Relaxed structures from a DFT study of interstitial Ti in La2O3 (Ia-3)

They can include metastable forms and reference structures, such as a clean host or a free molecule. Learned potentials proposed many of the starting structures, and made any amorphous part.

A periodic cell (La32O48Ti, charge +2, net moment 2 μB), relaxed in DD-RSH-CAM:
81
Lattice="0 0 -11.3787 0 11.3787 0 11.3787 0 0" pbc="T T T"
La 8.508 8.195 -11.373
O 4.122 1.478 -10.233
O 7.269 4.209 -10.232
O 1.578 7.179 -10.205
O 9.816 9.961 -10.079
O 1.144 4.155 -9.93
O 6.842 7.267 -9.913
O 4.519 9.812 -9.921
O 7.127 1.209 -9.843
O 10.428 1.4 -9.827
O 4.211 4.531 -9.81
O 9.887 6.811 -9.818
O 1.349 10.334 -9.651
La 5.664 2.887 -8.891
La 11.355 8.374 -8.869
La 3.289 0 -8.534
La 8.595 0 -8.536
Ti 11.369 0.004 -8.53
La 2.528 5.691 -8.534
La 8.159 5.689 -8.535
La 11.355 3.008 -8.202
La 5.663 8.491 -8.18
O 1.354 1.051 -7.413
O 4.211 6.848 -7.258
O 4.518 1.568 -7.15
O 6.841 4.112 -7.158
O 9.887 4.567 -7.25
O 10.427 9.979 -7.243
O 7.127 10.169 -7.227
O 1.142 7.226 -7.141
O 9.824 1.415 -6.994
O 1.579 4.201 -6.865
O 7.269 7.17 -6.839
O 4.123 9.9 -6.836
La 2.868 2.527 -5.684
La 8.506 3.186 -5.698
La 5.686 5.699 -5.68
La 2.821 8.206 -5.687
La 8.525 8.868 -5.667
La 11.374 5.684 -5.648
La 5.661 11.356 -5.645
La 11.324 0.058 -5.502
O 7.274 1.448 -4.544
O 4.093 4.21 -4.543
O 9.79 7.161 -4.53
O 1.555 9.945 -4.499
O 1.197 1.626 -4.231
O 10.19 4.091 -4.231
O 4.506 7.269 -4.221
O 6.879 9.763 -4.229
O 4.235 1.167 -4.104
O 7.149 4.518 -4.121
O 1.453 6.854 -4.101
O 9.895 10.204 -4.085
La 5.686 2.862 -3.182
La 0.003 8.501 -3.174
La 2.547 0.001 -2.845
La 8.162 -0.001 -2.844
La 3.177 5.689 -2.846
La 8.846 5.69 -2.847
La 0.004 2.88 -2.516
La 5.688 8.515 -2.512
O 9.895 1.175 -1.606
O 1.453 4.527 -1.59
O 7.148 6.859 -1.569
O 4.235 10.209 -1.587
O 6.88 1.618 -1.464
O 4.507 4.111 -1.472
O 10.19 7.287 -1.461
O 1.198 9.752 -1.458
O 1.554 1.435 -1.19
O 9.788 4.219 -1.162
O 4.092 7.17 -1.149
O 7.27 9.93 -1.147
La 11.323 11.32 -0.187
La 5.66 0.025 -0.048
La 8.526 2.511 -0.023
La 2.823 3.173 -0.006
La 5.683 5.679 -0.01
La 11.372 5.695 -0.043
La 2.869 8.85 -0.006

A periodic cell (La32O48Ti, charge +1, net moment 3 μB), relaxed in DD-RSH-CAM with forces of up to 0.11 eV/Å left:
81
Lattice="0 0 -11.3787 0 11.3787 0 11.3787 0 0" pbc="T T T"
La 11.367 0.008 -11.37
La 2.841 3.192 -11.375
La 0.009 5.695 -11.369
La 5.7 11.367 -11.367
O 7.246 4.22 -10.254
O 4.112 1.475 -10.224
O 1.591 7.144 -10.204
O 9.708 9.86 -10.064
O 10.205 1.592 -9.921
O 1.162 4.111 -9.907
O 7.004 7.358 -9.86
O 4.481 9.796 -9.933
O 7.134 1.207 -9.796
O 4.226 4.549 -9.814
O 1.467 10.255 -9.822
O 9.861 7.004 -9.707
La 5.661 2.855 -8.883
La 0.118 8.54 -8.846
La 3.176 0.025 -8.547
La 8.846 0.116 -8.528
La 8.221 5.571 -8.54
La 2.512 5.661 -8.52
Ti 8.533 8.533 -8.534
La 0.028 2.832 -8.184
La 5.571 8.527 -8.221
O 7.206 10.062 -7.359
O 1.462 1.138 -7.253
O 9.933 4.48 -7.271
O 4.526 1.576 -7.159
O 4.221 6.811 -7.245
O 10.063 9.707 -7.207
O 6.863 4.096 -7.145
O 1.208 7.27 -7.134
O 7.36 7.206 -7.004
O 4.097 9.921 -6.862
O 9.821 1.466 -6.812
O 1.577 4.212 -6.843
La 2.848 2.495 -5.691
La 8.547 3.176 -5.662
La 5.699 5.679 -5.696
La 11.367 5.698 -5.7
La 2.856 8.184 -5.661
La 5.68 11.37 -5.698
La 11.372 11.368 -5.681
La 8.528 8.846 -5.571
O 7.253 1.462 -4.55
O 4.134 4.229 -4.54
O 9.797 7.133 -4.48
O 1.577 9.907 -4.526
O 1.148 1.554 -4.229
O 10.224 4.111 -4.212
O 4.551 7.252 -4.226
O 6.813 9.82 -4.221
O 4.23 1.148 -4.133
O 7.16 4.526 -4.112
O 1.476 6.842 -4.113
O 9.923 10.203 -4.096
La 5.692 2.846 -3.192
La 0.027 8.519 -3.176
La 8.184 0.026 -2.857
La 3.191 5.691 -2.84
La 8.883 5.66 -2.831
La 2.497 11.376 -2.848
La 11.375 2.84 -2.496
La 5.662 8.547 -2.511
O 9.907 1.16 -1.577
O 1.458 4.539 -1.555
O 7.144 6.862 -1.592
O 4.212 10.223 -1.575
O 6.844 1.576 -1.476
O 4.54 4.134 -1.459
O 10.254 7.245 -1.466
O 1.138 9.814 -1.462
O 4.112 7.159 -1.162
O 7.271 9.933 -1.208
O 1.554 1.458 -1.148
O 9.814 4.225 -1.137
La 8.539 8.22 -0.116
La 8.52 2.51 -0.025
La 5.696 5.698 -0.007
La 2.832 8.882 -0.027

A periodic cell (La32O48Ti, net moment 2 μB), relaxed in DD-RSH-CAM:
81
Lattice="0 0 -11.3787 0 11.3787 0 11.3787 0 0" pbc="T T T"
La 8.585 2.573 -11.339
La 11.315 5.611 -11.291
La 5.75 11.347 -11.333
O 7.144 4.203 -10.298
O 4.128 1.459 -10.216
O 1.57 7.132 -10.181
O 9.784 9.867 -10.083
O 10.239 1.498 -9.92
O 1.254 4.08 -9.9
O 6.997 7.276 -9.876
O 4.456 9.777 -9.931
O 7.152 1.244 -9.776
O 4.219 4.555 -9.818
O 1.484 10.253 -9.841
O 9.822 7.109 -9.571
La 5.65 2.861 -8.892
La 0.15 8.562 -8.841
La 3.164 0.027 -8.554
La 8.822 0.096 -8.557
La 8.27 5.489 -8.625
Ti 8.501 8.554 -8.556
La 2.523 5.662 -8.521
La 5.593 8.553 -8.251
La 11.331 2.894 -8.241
O 1.448 1.125 -7.266
O 4.255 6.814 -7.252
O 7.186 10.081 -7.273
O 4.504 1.58 -7.16
O 6.867 4.093 -7.157
O 9.925 4.505 -7.166
O 10.011 9.614 -7.227
O 1.227 7.279 -7.117
O 7.474 7.24 -7.046
O 4.098 9.923 -6.868
O 9.805 1.454 -6.818
O 1.566 4.219 -6.849
La 0.001 0.003 -5.687
La 5.683 0.006 -5.704
La 2.827 2.496 -5.711
La 8.554 3.18 -5.662
La 5.713 5.673 -5.707
La 11.372 5.698 -5.687
La 2.869 8.186 -5.664
La 8.504 8.854 -5.54
O 4.136 4.238 -4.566
O 7.245 1.471 -4.536
O 9.806 7.144 -4.463
O 1.578 9.903 -4.532
O 1.137 1.543 -4.253
O 10.233 4.115 -4.212
O 4.565 7.252 -4.236
O 6.796 9.841 -4.21
O 4.218 1.158 -4.132
O 7.156 4.531 -4.117
O 1.484 6.855 -4.094
O 9.925 10.216 -4.095
La 5.687 2.843 -3.183
La 0.02 8.513 -3.159
La 8.183 0.059 -2.836
La 3.182 5.682 -2.842
La 8.878 5.675 -2.829
La 2.505 11.377 -2.846
La 0.001 2.845 -2.505
La 5.661 8.555 -2.518
O 9.913 1.174 -1.57
O 7.133 6.881 -1.595
O 4.219 10.217 -1.57
O 6.843 1.58 -1.465
O 4.53 4.14 -1.48
O 1.449 4.513 -1.546
O 1.158 9.797 -1.478
O 10.231 7.24 -1.425
O 1.57 1.446 -1.168
O 9.803 4.215 -1.233
O 4.091 7.164 -1.188
O 7.282 9.937 -1.235
La 8.511 8.254 -0.101
La 2.852 3.179 -0.014
La 5.68 5.709 -0.004
La 2.829 8.869 -0.035
La 11.362 11.368 -0.004
